DFT results

Ti$_{2}$CuAl in Amm2, no. 38 by DFT-r2SCAN → volume 15 Å³/atom
MgCd$_{2}$ZnO$_{4}$ in P3m1, no. 156 by PET-MAD-S 1.6 (machine-learned potential) → volume 14 Å³/atom
TaSi$_{2}$ (tantalum disilicide) in Cmcm, no. 63 by SG4 → volume 15 Å³/atom [lab value: TaSi2 (P6422): volume = 14.47 Å³/atom (diffraction)]
SnSeTe in P$\bar{3}$m1, no. 164 by DFT (LDA) → volume 26 Å³/atom
WIn2AsO8 in Cmmm by PET-MAD-S 1.6 (machine-learned potential) → volume 12 Å³/atom
La$_{3}$LuO$_{6}$ in P3m1, no. 156 by CHGNet 0.3.0 (machine-learned potential) → volume 16 Å³/atom
AlB2-type zirconium boride, +0.5% (10$\bar{1}$0) biaxial strain by MS1 → volume 10 Å³/atom [lab value: unstrained ZrB2 (P6/mmm): volume = 10.18 Å³/atom (diffraction)]
AcScWO6 in P312 by DFT-r2SCAN → volume 15 Å³/atom
BaSr$_{3}$Ag$_{4}$Sb$_{4}$ in C2/m, no. 12 by BLYP → volume 32 Å³/atom
Pb3MgSe2Te2 in R3m by GFN1-xTB (tight binding) → volume 26 Å³/atom
SnGeO$_{4}$ in I4$_{1}$md, no. 109 by r²SCAN+D3(BJ)-ATM → volume 11 Å³/atom
InSe in P-1 by rVV10 → volume 28 Å³/atom